Compound, Space group, Case, Functional, Remark, Result, observed
ReVS₄, "P6̄m2, No. 187", at a pressure of 2 GPa, rev-vdW-DF2, -, density of states within about 0.2 eV of the Fermi level 0.901 states/eV per atom, -
TiC (titanium carbide), "P6₃/mmc, No. 194", -, DFT (PBEsol), -, volume 11.8 Å³/atom, TiC (Fm-3m): volume = 10.13 Å³/atom (diffraction)
InGaSbAs, P3m1, -, DFT (PBEsol), -, density 5.544 g/cm³; mean distance to the nearest neighbour 2.610 Å; lattice constant a 4.294 Å; lattice constant c 7.152 Å; mean distance from the Sb site to its 4 nearest neighbours 2.718 Å, -
RhRu, "P2/m, No. 10", +0.75% equibiaxial strain in (010), DFT (PBE), -, lattice constant a 6.447 Å; lattice constant b 2.710 Å; lattice constant c 6.461 Å; density 12.05 g/cm³; mean distance to the nearest neighbour 2.645 Å; shortest distance from Rh to its first shell of neighbours 2.663 Å, -
pyrochlore manganese pyroantimonate, -, -, r2SCAN meta-GGA, -, net moment 0.00 μB/atom, -
Mg3MnZn2O6, P3m1, P3m1 order with 12% unlike pairs, DFT (PBEsol), -, net moment 0.41 μB/atom, -
Ga3PSb2, I-4m2, on the lattice of Ga3AsSb2, HSE06 hybrid DFT, -, calculated band gap 0.66 eV, -
CuCo2MnGe2, P-3m1, -, PET-OMat-S (machine-learned potential), -, elastic constant C44 26.66 GPa, -
Nb₂LiNaO₆, "R3, No. 146", at a pressure of 12 GPa, DFT (PBE), -, mean electron mass 1.88 m_e, -
NbTaLi₂O₆, "C2, No. 5", -, DFT (PBE), -, volume 12.5 Å³/atom, -
ordered SnS₁.₂₅Se₀.₇₅, "Cm, No. 8", "Cm ordering, 33% unlike pairs", PBE+D3(BJ), doubtful, mean electron mass 0.31 m_e, -
Cr₃B₄, "Immm, No. 71", -, DFT (PBE), -, density of states within about 0.2 eV of the Fermi level 0.669 states/eV per atom, -
La2Mn3AuSi4, P-4m2, +1.5% biaxial strain in the (001) plane, DFT (PBEsol), -, net moment 0.58 μB/atom, -
SbTaO4, Cmmm, -, DFT (PBEsol), -, shear modulus (Hill average) 62.63 GPa; Young's modulus (Hill average) 166.5 GPa, -
RuTiO₃, "R3c, No. 161", at a pressure of 5 GPa, r2SCAN meta-GGA, -, volume 10.1 Å³/atom, -
TiNiSi2, P4/mmm, -, DFT (PBE), -, energy of formation -0.51 eV/atom, -